{"formula": "CaAgP", "sg": "#194", "xc": "r²SCAN", "crystal density [g cm⁻³]": 4.743, "average nearest-neighbor distance [Å]": 2.716, "unit-cell parameter a [Å]": 4.322, "lattice constant c [Å]": 7.745, "mean bond length between the P site and its 10 nearest neighbours [Å]": 3.031}
{"formula": "CuGePTe", "sg": "#160", "xc": "r²SCAN", "crystal density [g cm⁻³]": 5.295, "average nearest-neighbor distance [Å]": 2.345, "unit-cell parameter a [Å]": 4.013, "lattice constant c [Å]": 19.88, "mean bond length between the Te site and its 4 nearest neighbours [Å]": 2.528}
{"formula": "AgN2Te", "sg": "#2", "xc": "r2SCAN+D3(BJ)", "crystal density [g cm⁻³]": 4.196, "average nearest-neighbor distance [Å]": 1.880, "unit-cell parameter a [Å]": 4.006, "lattice constant b [Å]": 5.230, "lattice constant c [Å]": 10.25, "mean separation ⟨d⟩ between silver and its 2 closest neighbors [Å]": 2.676}
{"formula": "Al3Ga3P4As2", "sg": "#156", "xc": "r²SCAN", "crystal density [g cm⁻³]": 3.687, "average nearest-neighbor distance [Å]": 2.381, "unit-cell parameter a [Å]": 3.911, "lattice constant c [Å]": 19.17, "mean bond length between the Ga site and its 4 nearest neighbours [Å]": 2.396}
{"formula": "Mg2Hf3ZrIn6", "sg": "#107", "xc": "r²SCAN", "crystal density [g cm⁻³]": 8.663, "average nearest-neighbor distance [Å]": 3.117, "unit-cell parameter a [Å]": 4.432, "lattice constant c [Å]": 26.62, "mean separation ⟨d⟩ between hafnium and its 12 closest neighbors [Å]": 3.126, "mean separation ⟨d⟩ between zirconium and its 12 closest neighbors [Å]": 3.132}
{"formula": "Hf2IrAg", "sg": "P4/mmm", "xc": "r²SCAN", "crystal density [g cm⁻³]": 14.93, "average nearest-neighbor distance [Å]": 2.878, "unit-cell parameter a [Å]": 4.826, "lattice constant c [Å]": 3.138, "mean bond length between the Hf site and its 8 nearest neighbours [Å]": 2.878}
{"formula": "Sc4O", "sg": "Pm-3m", "xc": "GGA-PBEsol", "crystal density [g cm⁻³]": 3.600, "average nearest-neighbor distance [Å]": 2.429, "unit-cell parameter a [Å]": 4.487, "first-shell ⟨d⟩ at the Sc site [Å]": 2.863}
{"formula": "211 MAX phase Hf2AlC", "measured": "density = 9.94 g/cm³ (theoretical density from lattice parameters), a = 3.276, c = 14.363 Å", "xc": "r²SCAN", "crystal density [g cm⁻³]": 9.936, "average nearest-neighbor distance [Å]": 2.446, "unit-cell parameter a [Å]": 3.264, "lattice constant c [Å]": 14.34, "mean bond length between the Hf site and its 3 nearest neighbours [Å]": 2.261}
{"formula": "HfPd2O6", "sg": "#162", "xc": "r²SCAN", "crystal density [g cm⁻³]": 8.049, "average nearest-neighbor distance [Å]": 2.000, "unit-cell parameter a [Å]": 5.084, "lattice constant c [Å]": 4.492, "mean bond length between the Hf site and its 6 nearest neighbours [Å]": 2.095}
{"formula": "InAl2P2Bi", "sg": "Cm", "xc": "r²SCAN", "crystal density [g cm⁻³]": 4.782, "average nearest-neighbor distance [Å]": 2.457, "unit-cell parameter a [Å]": 13.70, "lattice constant b [Å]": 4.162, "lattice constant c [Å]": 5.907, "lattice parameter β (conventional cell) [deg]": 114.9}
{"formula": "Cu2ZnCl4", "sg": "#111", "xc": "HSE", "crystal density [g cm⁻³]": 3.490, "average nearest-neighbor distance [Å]": 2.313, "unit-cell parameter a [Å]": 5.480, "lattice constant c [Å]": 5.296, "mean bond length between the Cl site and its 3 nearest neighbours [Å]": 2.337}
{"formula": "RuRh4Ga5", "sg": "#123", "xc": "r²SCAN", "crystal density [g cm⁻³]": 10.59, "average nearest-neighbor distance [Å]": 2.578, "unit-cell parameter a [Å]": 3.006, "lattice constant c [Å]": 14.96, "first-shell ⟨d⟩ at the Ga site [Å]": 2.689}
{"formula": "Zn2Ga2Sn2Sb5As", "sg": "#5", "xc": "r²SCAN", "crystal density [g cm⁻³]": 5.557, "average nearest-neighbor distance [Å]": 2.623, "unit-cell parameter a [Å]": 6.214, "lattice constant b [Å]": 18.45, "lattice constant c [Å]": 6.211, "lattice parameter β (conventional cell) [deg]": 90.23}
{"formula": "SrNiSi", "sg": "#129", "xc": "r²SCAN", "crystal density [g cm⁻³]": 4.103, "average nearest-neighbor distance [Å]": 2.588, "unit-cell parameter a [Å]": 3.984, "lattice constant c [Å]": 8.896, "mean bond length between the Ni site and its 4 nearest neighbours [Å]": 2.277}
{"formula": "Sr6Bi3IBr2", "sg": "C2/m", "xc": "HSE", "crystal density [g cm⁻³]": 5.046, "average nearest-neighbor distance [Å]": 3.332, "unit-cell parameter a [Å]": 8.463, "lattice constant b [Å]": 14.65, "lattice constant c [Å]": 8.146, "lattice parameter β (conventional cell) [deg]": 110.3}
{"formula": "ZrPtCoAl", "sg": "#216", "xc": "r²SCAN", "remark": "not the ground state", "crystal density [g cm⁻³]": 9.870, "average nearest-neighbor distance [Å]": 2.730, "unit-cell parameter a [Å]": 6.304, "mean bond length between the Pt site and its 8 nearest neighbours [Å]": 2.730}
{"formula": "Gd3Rb2TlS6", "sg": "#12", "xc": "GGA-PBEsol", "crystal density [g cm⁻³]": 5.430, "average nearest-neighbor distance [Å]": 2.877, "unit-cell parameter a [Å]": 7.003, "lattice constant b [Å]": 12.13, "lattice constant c [Å]": 7.840, "lattice parameter β (conventional cell) [deg]": 107.3}
{"formula": "BaLaIn4", "sg": "#191", "xc": "r²SCAN", "crystal density [g cm⁻³]": 6.446, "average nearest-neighbor distance [Å]": 3.163, "unit-cell parameter a [Å]": 5.075, "lattice constant c [Å]": 8.495, "mean separation ⟨d⟩ between indium and its 7 closest neighbors [Å]": 3.234}
{"formula": "half-Heusler NaMgP", "xc": "r²SCAN", "crystal density [g cm⁻³]": 2.064, "average nearest-neighbor distance [Å]": 2.735, "unit-cell parameter a [Å]": 6.316, "mean bond length between the P site and its 8 nearest neighbours [Å]": 2.735}
{"formula": "BaAu2Ga", "sg": "#166", "xc": "r²SCAN", "crystal density [g cm⁻³]": 9.714, "average nearest-neighbor distance [Å]": 2.886, "unit-cell parameter a [Å]": 4.544, "lattice constant c [Å]": 17.23, "mean bond length between the Au site and its 6 nearest neighbours [Å]": 2.792}
{"formula": "CsRb3K2Tl2Te4", "sg": "#6", "xc": "HSE", "crystal density [g cm⁻³]": 3.994, "average nearest-neighbor distance [Å]": 3.410, "unit-cell parameter a [Å]": 5.969, "lattice constant b [Å]": 5.639, "lattice constant c [Å]": 17.19, "lattice parameter β (conventional cell) [deg]": 95.04}
{"formula": "Ge4SSe2Te", "sg": "P4/mmm", "xc": "r²SCAN", "crystal density [g cm⁻³]": 5.547, "average nearest-neighbor distance [Å]": 2.745, "unit-cell parameter a [Å]": 4.019, "lattice constant c [Å]": 11.27, "mean bond length between the Ge site and its 6 nearest neighbours [Å]": 2.834}
{"formula": "BaAgAl3", "sg": "I4mm", "xc": "GGA-PBEsol", "crystal density [g cm⁻³]": 4.761, "average nearest-neighbor distance [Å]": 2.811, "unit-cell parameter a [Å]": 4.459, "lattice constant c [Å]": 11.44, "first-shell ⟨d⟩ at the Al site [Å]": 2.706}
{"formula": "W2MoSi2C5", "sg": "#156", "xc": "r²SCAN", "crystal density [g cm⁻³]": 8.150, "average nearest-neighbor distance [Å]": 1.948, "unit-cell parameter a [Å]": 3.112, "lattice constant c [Å]": 14.09, "mean bond length between the Mo site and its 4 nearest neighbours [Å]": 2.018}
{"formula": "RhNi3", "sg": "#139", "xc": "r²SCAN", "crystal density [g cm⁻³]": 10.06, "average nearest-neighbor distance [Å]": 2.533, "unit-cell parameter a [Å]": 3.583, "lattice constant c [Å]": 7.174, "mean bond length between the Rh site and its 12 nearest neighbours [Å]": 2.534}
{"formula": "IrLiIn2", "sg": "#225", "measured": "a = 6.464 Å (diffraction)", "xc": "r²SCAN", "crystal density [g cm⁻³]": 10.47, "average nearest-neighbor distance [Å]": 2.806, "unit-cell parameter a [Å]": 6.480, "mean bond length between the Li site and its 8 nearest neighbours [Å]": 2.806}
{"formula": "IrRh5Co4", "sg": "#65", "xc": "GGA-PBEsol", "remark": "not the ground state", "crystal density [g cm⁻³]": 12.69, "average nearest-neighbor distance [Å]": 2.549, "unit-cell parameter a [Å]": 3.712, "lattice constant b [Å]": 17.91, "lattice constant c [Å]": 3.712, "mean separation ⟨d⟩ between rhodium and its 12 closest neighbors [Å]": 2.611}
{"formula": "YGaTe2", "sg": "#38", "xc": "GGA-PBEsol", "crystal density [g cm⁻³]": 6.730, "average nearest-neighbor distance [Å]": 2.845, "unit-cell parameter a [Å]": 4.300, "lattice constant b [Å]": 4.187, "lattice constant c [Å]": 11.34, "mean bond length between the Ga site and its 7 nearest neighbours [Å]": 2.964}
{"formula": "AlGa3N2As2", "sg": "#156", "xc": "r²SCAN", "crystal density [g cm⁻³]": 5.151, "average nearest-neighbor distance [Å]": 2.112, "unit-cell parameter a [Å]": 3.596, "lattice constant c [Å]": 11.92, "mean bond length between the Al site and its 4 nearest neighbours [Å]": 2.351}
{"formula": "Na2BaSrP2", "sg": "#115", "xc": "HSE", "crystal density [g cm⁻³]": 2.994, "average nearest-neighbor distance [Å]": 3.093, "unit-cell parameter a [Å]": 5.073, "lattice constant c [Å]": 7.174, "mean bond length between the P site and its 8 nearest neighbours [Å]": 3.107}
{"formula": "caesium bromide", "sg": "#160", "measured": "CsBr (Pm-3m): density = 4.46 g/cm³ (single crystal, 298 K)", "xc": "r²SCAN", "crystal density [g cm⁻³]": 3.628, "average nearest-neighbor distance [Å]": 3.648, "unit-cell parameter a [Å]": 5.037, "lattice constant c [Å]": 26.60, "d_min(Cs–any atom) [Å]": 3.641}
{"formula": "cubic germanium(II) telluride", "measured": "density = 5.97 g/cm³ (NaCl type, solid at the melting point), a = 6.02 Å (cubic)", "xc": "rVV10", "crystal density [g cm⁻³]": 5.876, "average nearest-neighbor distance [Å]": 3.047, "unit-cell parameter a [Å]": 6.094, "d_min(Ge–any atom) [Å]": 3.047}